Simulation summary

Calculations on Ru at the Nb position (Ru<sub>Nb</sub>) in monoclinic gadolinium orthoniobate (GdNbO<sub>4</sub>) in C2/c, #15 (1/4 substitution) with HSE (remark: doubtful: a missing or small moment may come from starting with too little spin, or none) yield a calculated widest gap near the Fermi level of 1.876 eV, a calculated gap between filled and empty levels of 1.876 eV and a net spin moment of the cell of 29 μB. As measured, GdNbO4 (C2/c) has an optical gap of 4.93 eV (from a fit that allows for excitons, at an unstated temperature, by diffuse reflectance, on a powder).